gamma′-TaCo3, (111) surface, film thickness 6.2 Å | DFT (PBEsol) | work function 5.08 eV
SnGe (F-43m), (110) surface, 8.8 Å film, hydrogen-capped | DFT (PBE) | valence band maximum below the vacuum level 4.55 eV
hexagonal MgLaGa (P-62m, No. 189) | PBE+D3(BJ) (remark: doubtful: it includes the strain energy of another functional's geometry) | ΔHf -0.49 eV atom⁻¹
tetragonal Y2Sc4InN7 (I4mm, No. 107), Sn substituting for Sc (Sn(Sc)) (site 2 of 4), 25% Sn-doped | DFT (PBEsol) | calculated occupied-unoccupied gap 0.000 eV
cubic CaTiO3 | DFT-LDA | longitudinal wave velocity of the polycrystalline aggregate 9.531 km s⁻¹ | aggregate shear-wave velocity VS 5.465 km s⁻¹ | ΘD (elastic) 811.0 K [lab value: CaTiO3 (Pnma): Debye temperature = 750 K; CaTiO3 (perovskite, Pnma): longitudinal speed of sound = 8.84 km/s (isotropic aggregate), transverse speed of sound = 5.07 km/s (isotropic aggregate)]
trigonal HfSTe (P3m1, No. 156) | rev-vdW-DF2 | density of electronic states g(E) within roughly 0.2 eV on either side of the Fermi level 0.167 states/eV per atom | mean Fermi velocity ⟨vF⟩ 3.466 10⁵ m/s
rhombohedral GeTe, (11-20) surface, film thickness 8.4 Å | r2SCAN meta-GGA (remark: doubtful: it includes the strain energy of another functional's geometry) | surface formation energy 0.25 J/m²
Hf2Ti5N7 (C2/m) | DFT (PBEsol) | density of electronic states g(E) within roughly 0.4 eV on either side of the Fermi level 0.385 states/eV per atom
orthorhombic CoNiGe2 (Pmc2_1, No. 26), (010) surface, film thickness 5.9 Å | DFT (PBE) | density of electronic states g(E) within roughly 0.2 eV on either side of the Fermi level 0.463 states/eV per atom
1T-VTe2 | DFT-LDA | magnetic moment per atom 0.08 μB/atom
trigonal InGaPSb (P3m1, No. 156), (11-20) surface, film thickness 6.4 Å | DFT (PBE) | surface formation energy 0.25 J/m²
tetragonal Hf4CP4 (I4/mmm, No. 139) | DFT (PBEsol) (remark: without LO-TO splitting) | highest-frequency Γ mode without LO–TO splitting 445 cm^-1
tetragonal CdAl2Te4 (I4_1/amd, No. 141), Ga substituting for Cd (Ga(Cd)), 1-in-4 replacement | DFT (PBE) | ΔE_sub 0.59 eV
β-Sn3N4 (P63/m), (0001) surface, 8.6 Å film | DFT (PBEsol) | valence band maximum below the vacuum level 5.79 eV [lab value: Sn3N4 (Fd-3m): ionisation energy = 5.9 eV (film)]
orthorhombic Cs2Pb2ICl3Br2 (Fmmm, No. 69) | DFT (PBEsol) | direction-averaged hole mass mh (harmonic mean) 0.154 m₀
cubic Na2MoO4, neutral vacant Mo site (Va(Mo)), 28-atom host supercell | r2SCAN meta-GGA | calculated width of the largest electronic gap close to EF 2.186 eV | calculated occupied-unoccupied gap 2.186 eV [lab value: undoped Na2MoO4 (Fd-3m): optical gap = 4.57 eV (absorption edge from [F(R)hv]^2 plot, UV-Vis diffuse reflectance)]